First-principles data

Within SevenNet-0 (machine-learned potential), Pb3ZrSn2O9 (space group Cmmm, orthorhombic) (remark: without LO-TO splitting) is found to have a highest-frequency Γ mode without LO–TO splitting of 759 1/cm.
double perovskite caesium silver indium bromide was studied in DFT-PBEsol (remark: without LO-TO splitting), where its highest-frequency Γ mode without LO–TO splitting equals 169 1/cm.
Within PET-MAD-S 1.6 (machine-learned potential), Ta2NbWO8 (space group P2/m, monoclinic) (remark: without LO-TO splitting) is found to have a highest-frequency Γ mode without LO–TO splitting of 715 1/cm.
Within SevenNet-0 (machine-learned potential), Ca2HfRuO6 (space group P4/mmm, tetragonal) (remark: without LO-TO splitting) is found to have a highest-frequency Γ mode without LO–TO splitting of 759 1/cm.
cubic barium metastannate (space group Pm-3m, cubic) was studied in PET-OMat-S (machine-learned potential) (remark: without LO-TO splitting), where its highest-frequency Γ mode without LO–TO splitting equals 567 1/cm. In experiments on it, the highest zone-centre phonon is 723 cm⁻¹ (cubic perovskite, single crystal, LO3 mode, flux-grown, far-IR spectroscopy).
Within PET-OMat-S+D3(BJ) (machine-learned potential), ZrSn2S4Se2 (space group P3m1, trigonal) (remark: without LO-TO splitting) is found to have a highest-frequency Γ mode without LO–TO splitting of 346 1/cm.
Within DFT-PBEsol, In3Te2S (space group I4/mmm) (remark: without LO-TO splitting) is found to have a highest-frequency Γ mode without LO–TO splitting of 198 1/cm.
Within DFT-PBEsol, Al2AsSb (space group R3m, rhombohedral) (remark: without LO-TO splitting) is found to have a highest-frequency Γ mode without LO–TO splitting of 362 1/cm.
La2Al3In (space group Pmm2, orthorhombic) was studied in DFT-PBEsol (remark: without LO-TO splitting), where its highest-frequency Γ mode without LO–TO splitting equals 313 1/cm.
A sheet of TaS2 (+2% biaxial strain in its plane) was studied in DFT-PBE (remark: without LO-TO splitting), where its highest-frequency Γ mode without LO–TO splitting equals 380 1/cm.
NbCu (space group P4/mmm, tetragonal) was studied in DFT-PBEsol (remark: without LO-TO splitting), where its highest-frequency Γ mode without LO–TO splitting equals 237 1/cm.
InGaPAs (space group R3m, rhombohedral) (-0.75% biaxial strain in the (0001) plane) was studied in DFT-PBE (remark: without LO-TO splitting), where its highest-frequency Γ mode without LO–TO splitting equals 327 1/cm.
hexagonal diamond Sn (space group P63/mmc) was studied in PET-OMAD-S (machine-learned potential) (remark: without LO-TO splitting), where its highest-frequency Γ mode without LO–TO splitting equals 181 1/cm. In experiments on Sn (β-Sn, I41/amd), the highest zone-centre phonon is 132.5 cm⁻¹ (Γ5 mode, neutron scattering).
germanium carbide (space group P3m1, trigonal) (-4.5% biaxial strain in the (0001) plane, other dimensions held) was studied in MACE-MPA-0 (machine-learned potential) (remark: without LO-TO splitting), where its highest-frequency Γ mode without LO–TO splitting equals 758 1/cm.
Within DFT-PBEsol, InSc2BN4 (space group Cm, monoclinic) (-1.5% biaxial strain in the (010) plane) (remark: without LO-TO splitting) is found to have a highest-frequency Γ mode without LO–TO splitting of 1066 1/cm.
Sc7V (space group P-6m2, hexagonal) was studied in PET-OMat-S (machine-learned potential) (remark: without LO-TO splitting), where its highest-frequency Γ mode without LO–TO splitting equals 237 1/cm.
HfZrS4 (space group P-3m1, trigonal) (+3% biaxial strain in the (0001) plane) was studied in PBE+D3(BJ) (remark: without LO-TO splitting), where its highest-frequency Γ mode without LO–TO splitting equals 322 1/cm.
ScY2InO6 (space group R3) was studied in MACE-MPA-0 (machine-learned potential) (remark: without LO-TO splitting), where its highest-frequency Γ mode without LO–TO splitting equals 577 1/cm.
Mg4Zn3O7 (space group R-3m) was studied in rigid-ion Morse (force field) (remark: without LO-TO splitting), where its highest-frequency Γ mode without LO–TO splitting equals 722 1/cm.
Within DFT (LDA), wurtzite zinc telluride (remark: without LO-TO splitting) is found to have a highest-frequency Γ mode without LO–TO splitting of 198 1/cm. Experimentally, ZnTe (zinc blende, F-43m) has a highest zone-centre phonon of 177 cm⁻¹ (single crystal, 300 K, off-resonance Raman).
TaV2N3 (space group I4/mmm, tetragonal) was studied in PET-OMat-S (machine-learned potential) (remark: without LO-TO splitting), where its highest-frequency Γ mode without LO–TO splitting equals 654 1/cm.
SbB3O6 (space group C2) was studied in SevenNet-l3i5 (machine-learned potential) (remark: without LO-TO splitting), where its highest-frequency Γ mode without LO–TO splitting equals 1402 1/cm.
CuPt-ordered GaAlAs2 was studied in GFN1-xTB (tight binding) (remark: without LO-TO splitting), where its highest-frequency Γ mode without LO–TO splitting equals 323 1/cm.
rock salt scandium monosulphide (space group Fm-3m, cubic) (-1.5% biaxial strain in the (110) plane) was studied in DFT-PBEsol (remark: without LO-TO splitting), where its highest-frequency Γ mode without LO–TO splitting equals 357 1/cm.
Within SevenNet-0 (machine-learned potential), Ca3In2Bi4 (space group Pnnm, orthorhombic) (remark: without LO-TO splitting) is found to have a highest-frequency Γ mode without LO–TO splitting of 130 1/cm.
HfGeN2 (space group P4/mmm) was studied in revPBE (remark: without LO-TO splitting), where its highest-frequency Γ mode without LO–TO splitting equals 397 1/cm.
CoCu (space group C2/m, monoclinic) was studied in EAM (force field) (remark: without LO-TO splitting), where its highest-frequency Γ mode without LO–TO splitting equals 303 1/cm.
cubic PbZrO3 (space group Pm-3m) was studied in PET-MAD-S 1.6 (machine-learned potential) (remark: without LO-TO splitting), where its highest-frequency Γ mode without LO–TO splitting equals 551 1/cm.
Within PET-OMAD-S (machine-learned potential), AgIn2Sn2 (space group I4/mmm, tetragonal) (remark: without LO-TO splitting) is found to have a highest-frequency Γ mode without LO–TO splitting of 113 1/cm.
Within DFT-PBE, a two-dimensional crystal of WMoS4 (-2% biaxial strain in its plane) (remark: without LO-TO splitting) is found to have a highest-frequency Γ mode without LO–TO splitting of 456 1/cm.
HgZnTe2 (space group P-4m2, tetragonal) was studied in revPBE+D3(BJ) (remark: without LO-TO splitting), where its highest-frequency Γ mode without LO–TO splitting equals 184 1/cm.
Within PET-OMAD-S (machine-learned potential), GeSi2 (space group I-4m2, tetragonal) (-1% uniaxial strain along [001]) (remark: without LO-TO splitting) is found to have a highest-frequency Γ mode without LO–TO splitting of 477 1/cm.